crystal & symmetry & system & theory & remark & result & measured \\
\hline
Na$_2$SrSnS$_4$ & I$\bar{4}$2m, tetragonal & - & GGA-PBEsol & - & static relative permittivity 15 & - \\
PdNiGe & P4/nmm, tetragonal & under uniaxial strain of +1% in the [110] direction & HSE & - & density of states N(E) averaged over approximately E$_F$ ± 0.2 eV 0.132 states/eV per atom; strain energy per atom 0.885 meV per atom; axial stress under uniaxial loading (tensile positive) 2.127 GPa & - \\
Rb$_2$MgC$_2$O$_6$ & R$\bar{3}$m, rhombohedral & - & DD-RSH-CAM & - & calculated E$_g$^dir 9.335 eV & - \\
Nb$_4$GaSiN$_2$ & P$\bar{6}$m2, hexagonal & - & r²SCAN & - & average volume per atom 14 Å3/atom & - \\
In$_2$Ga$_3$BAs$_6$ & Pmm2, orthorhombic & - & AM05 & doubtful: the gap is so narrow that the bands may be crossed or inverted & calculated band-gap energy 0.0 eV & - \\
Na$_2$LiRhH$_6$ & P$\bar{3}$m1, trigonal & (0001)-plane biaxial strain: +0.8% & r²SCAN & without LO-TO splitting & highest phonon wavenumber at q = 0 (without LO–TO splitting) 1916 cm^-1 & - \\
ZnHfO3 & R3c & - & GGA-PBEsol & - & elastic stiffness constant C$_{13}$ 121.5 GPa; elastic stiffness constant C$_{33}$ 248.0 GPa; elastic stiffness constant C$_{44}$ 76.49 GPa; Poisson's ratio (Voigt–Reuss–Hill average) 0.314; polycrystalline longitudinal elastic wave velocity v$_l$ 5.780 km s⁻¹; v$_t$ (polycrystal) 3.012 km s⁻¹ & - \\
Ba$_2$Ag$_2$S$_2$Se & C2/m, monoclinic & - & r²SCAN & - & hole eff. mass (directional harmonic avg.) 0.867 m₀ & - \\
rhombohedral dibismuth triselenide & - & under uniaxial strain of -1.5% in the [0001] direction & LDA (VWN) & - & calculated band-gap energy 0.1 eV & unstrained Bi2Se3 (quintuple-layer structure, R-3m): band gap 0.3 eV (ARPES) \\
ZnCd$_5$O$_6$ & R32, rhombohedral & - & PET-OMat-S (machine-learned potential) & - & largest normal-mode wavenumber at the simulation cell's Brillouin-zone center 465.9 cm^-1 & - \\
Mn$_3$Co$_4$Ge & I4/mmm, tetragonal & (100)-plane biaxial strain: +1.6% & HSE & - & calculated band-gap energy 0.0 eV & - \\
Sc$_2$In$_2$YN$_5$ & C2/m, monoclinic & - & GAM & - & electron band mass 0.49 m₀ & - \\